1. W5Si3 in I4/mcm: PBEsol density of states within about 0.4 eV of the Fermi level 0.567 states/eV per atom
2. WSn4S8Se2 in P3m1: LDA density of states within about 0.4 eV of the Fermi level 0.170 states/eV per atom
3. ordered Ta1.5Nb0.5Ru in Pm: LDA density of states within about 0.4 eV of the Fermi level 0.832 states/eV per atom
4. SiSb2Te4 in R-3m, R-3m chemical order, 20% hetero-pairs: SCAN+rVV10 density of states within about 0.4 eV of the Fermi level 0.383 states/eV per atom
5. Hf3Ti2Se9Te in P3m1, -3% uniaxial strain along [11-20]: OFR2 (remark: doubtful: the average over energy may be far from the value at the Fermi level itself, and can even change the other way) density of states within about 0.4 eV of the Fermi level 0.229 states/eV per atom
6. BaNb5O8 in P4/m, ε_biax = +1.5% in the (001) plane: LDA density of states within about 0.4 eV of the Fermi level 0.206 states/eV per atom
7. ZrPd2Ge3 in I4/mmm: r2SCAN density of states within about 0.4 eV of the Fermi level 0.345 states/eV per atom
8. Cu3AlGa2Te6 in P31m: PBEsol density of states within about 0.4 eV of the Fermi level 0.251 states/eV per atom
9. In5AuAlN7 in R3m: OFR2 density of states within about 0.4 eV of the Fermi level 0.207 states/eV per atom
10. Nb15In in Pm-3m, [001]–[110] shear strain: +4.5%: MS-B86bl density of states within about 0.4 eV of the Fermi level 1.093 states/eV per atom
11. CsMnC3N3 in Fm-3m, under uniaxial strain of -0.75% in the [111] direction: r2SCAN density of states within about 0.4 eV of the Fermi level 0.212 states/eV per atom, spin polarisation near the Fermi level -100 %, largest spin moment on one atom 1.488 μB
12. AuSn2Sb3 in Cc: HLE17 density of states within about 0.4 eV of the Fermi level 0.193 states/eV per atom
13. Nb2WSi3C6 in P3m1, under uniaxial strain of -2% in the [1-100] direction: PBEsol density of states within about 0.4 eV of the Fermi level 0.294 states/eV per atom, energy relative to the unstrained cell 4.380 meV/atom, uniaxial stress, positive in tension -5.931 GPa
14. CrRhPtPd in P4mm: r2SCAN density of states within about 0.4 eV of the Fermi level 0.819 states/eV per atom, largest spin moment on one atom 2.789 μB
15. SnGeIn4Se8 in R3m: PBEsol density of states within about 0.4 eV of the Fermi level 0.277 states/eV per atom
16. Sc6FeZn5 in Immm: SG4 density of states within about 0.4 eV of the Fermi level 0.713 states/eV per atom
17. Ti6AlGa2N3 in C2/m, C2/m chemical order, 67% hetero-pairs: PBEsol density of states within about 0.4 eV of the Fermi level 0.458 states/eV per atom
18. Ca2RuO4 in Cmce, at 8 GPa: r2SCAN density of states within about 0.4 eV of the Fermi level 0.209 states/eV per atom, spin polarisation near the Fermi level -65.44 %, largest spin moment on one atom 1.436 μB; vs observed: Ca2RuO4 (Pbca): ordered moment 1.3 μB (for Ru, by neutron diffraction, on a powder)
19. Mo2Ru7Co3 in Pm: r2SCAN density of states within about 0.4 eV of the Fermi level 0.891 states/eV per atom, spin polarisation near the Fermi level -9.35 %, largest spin moment on one atom 1.560 μB
20. MnCo4Ge6 in I-42m: r2SCAN density of states within about 0.4 eV of the Fermi level 0.337 states/eV per atom, spin polarisation near the Fermi level -9.26 %, shear modulus (Hill average) 72.78 GPa, Young's modulus (Hill average) 187.1 GPa, elastic constant C11 263.7 GPa, elastic constant C12 77.63 GPa
21. CoZr4N5 in I4/m, spins ferromagnetic: LDA density of states within about 0.4 eV of the Fermi level 0.403 states/eV per atom, spin polarisation near the Fermi level -31.27 %, largest spin moment on one atom 2.028 μB
22. VSn2S4Se2 in Cm, FM: GAM density of states within about 0.4 eV of the Fermi level 0.421 states/eV per atom, spin polarisation near the Fermi level 68.14 %, largest spin moment on one atom 1.502 μB
23. Li2MgY3S6 in C2/m, +0.75% shear strain between [001] and [010]: HSEsol density of states within about 0.4 eV of the Fermi level 0.205 states/eV per atom
24. SrCaPt6Ga4 in P6/mmm: PBEsol (remark: doubtful) density of states within about 0.4 eV of the Fermi level 0.244 states/eV per atom